Benchmark for Ce(SO4)(OH) (P21/c)

Volume. Measurements give 11.77 Å³/atom (293 K, diffraction). Calculations give 11.82 Å³/atom with r²SCAN+U.